Simulation summary

1. Al8 Co1 Cr2 Fe1 (space group I4/mmm): PBEsol+DMFT (remark: not the ground state) largest lasting magnetic moment of any d shell in the paramagnetic regime 1.779 μB, largest instantaneous d-shell magnetic moment 2.548 μB
2. TaRu3Ge2 (space group P4/mmm), -1.6% uniaxial strain along [001]: DFT (r2SCAN) calculated energy gap 0.00 eV
3. Au1 Pt2 (space group I4/mmm): DFT-PBEsol (remark: without LO-TO splitting) ω_max(Γ) 164 1/cm
4. Be1 Hg3 Te4 (space group P3m1): SevenNet-0 (machine-learned potential) (remark: without LO-TO splitting) ω_max(Γ) 449 1/cm
5. Ca2 N4 Se1 Sr6 (space group R3m), +0.8% isotropic strain within the (0001) plane: hybrid DFT (HSE06) unit cell dimension a 7.828 angstrom, lattice constant c 19.84 angstrom, density 3.506 g/cm^3, average nearest-neighbor distance 2.576 angstrom, shortest center-to-vertex distance in the Ca coordination polyhedron 2.480 angstrom, maximum first-shell bond length around calcium 2.693 angstrom
6. Hf1 O2 (space group P4₂/nmc), -3.6% biaxial strain parallel to (001), zero out-of-plane strain: hybrid DFT (HSE06) calculated direct band gap 6.467 eV [experimental value: unstrained Hf1 O2 (monoclinic, P21/c): smallest direct gap 5.61 eV (powder, 300 K, diffuse reflectance)]
7. CaMg2SeS2 (space group Immm): PET-MAD-S 1.6 (machine-learned potential) Voigt–Reuss–Hill shear modulus 44.60 GPa, Young's modulus (Voigt–Reuss–Hill average) 109.0 GPa, maximum zone-centre phonon frequency ω_max of the modelled cell 293.4 1/cm, mixing energy relative to CaMg₂S₃ and CaMg₂Se₃ in the Immm structure 8.661 meV/atom, Poisson's ratio (Hill) 0.222, polycrystalline longitudinal sound velocity 6.327 km s⁻¹
8. C2 Ca1 La4 Sn2 Sr1 (space group I4/mmm): vdW-DF-C09 D(E) averaged from about 0.4 eV below to about 0.4 eV above EF 0.354 states/eV per atom